MoW₅ (No. 164)
functional: LDA
volume per atom: 15.4 A^3/atom

SnSi7 (P-4m2), -1.2% biaxial strain in the (001) plane
functional: GFN1-xTB (tight binding)
volume per atom: 22.8 A^3/atom

AlVNb₆ (No. 65)
functional: PBEsol
volume per atom: 16.7 A^3/atom

CuZr₂As₄ (No. 115)
functional: LDA
volume per atom: 17.6 A^3/atom

Mo3Co (Pm-3n)
functional: LDA
remark: doubtful
volume per atom: 13.8 A^3/atom

RbTlS (P3m1)
functional: PET-OMat-S (machine-learned potential)
volume per atom: 36.5 A^3/atom

TaRbOI₄ (No. 5)
functional: rVV10
volume per atom: 33.6 A^3/atom

AlGa₃PAs₃ (No. 25), under uniaxial strain of +1.5% in the [010] direction
functional: LDA
volume per atom: 21.9 A^3/atom

BiIn₂S (No. 166)
functional: OFR2
remark: doubtful: it relaxed to a cell whose proportions differ from the given one's by over 8%
volume per atom: 25.8 A^3/atom

SnRuGe (F-43m)
functional: revTPSS
volume per atom: 18.7 A^3/atom

ordered In₀.₅Al₀.₅Ag₃ (No. 187)
functional: r2SCAN
volume per atom: 17.5 A^3/atom

CdTlAsCl₆ (No. 149)
functional: LDA
volume per atom: 27.2 A^3/atom

BaMgAu2Zn2 (P-3m1)
functional: MACE-MPA-0 (machine-learned potential)
volume per atom: 23.1 A^3/atom

2H-tungsten diselenide (No. 194), at p = 1.5 GPa
functional: rev-vdW-DF2
volume per atom: 20.0 A^3/atom
experiment: WSe2 (P63/mmc) at ambient pressure: volume = 20.26 Å³/atom (diffraction)

Ti4N2PSe (P-6m2)
functional: MACE-MPA-0 (machine-learned potential)
volume per atom: 12.6 A^3/atom

Sn₇Ge₃PbSi (No. 156), at p = 3 GPa
functional: LDA
volume per atom: 27.7 A^3/atom

SrBaNF (No. 160)
functional: PBEsol
volume per atom: 20.2 A^3/atom

TaCaNO₂ (No. 99)
functional: HSE06
volume per atom: 13.4 A^3/atom

BaSrN2Cl (P-1)
functional: PET-OMAD-S (machine-learned potential)
volume per atom: 20.9 A^3/atom

Ag2HgGeTe4 (I-42m)
functional: HSE12
volume per atom: 32.2 A^3/atom

ordered Mg₀.₅Zn₀.₅O (No. 59), (100) in-plane biaxial strain of +3%
functional: rigid-ion Morse (force field)
volume per atom: 9.7 A^3/atom

CaLu2SnO6 (R3)
functional: r2SCAN
volume per atom: 13.5 A^3/atom

B₇P₂N₃Sb₂ (No. 160)
functional: GFN1-xTB (tight binding)
volume per atom: 10.9 A^3/atom

BeCd2ZnTe4 (R3m)
functional: BEEF-vdW
volume per atom: 31.7 A^3/atom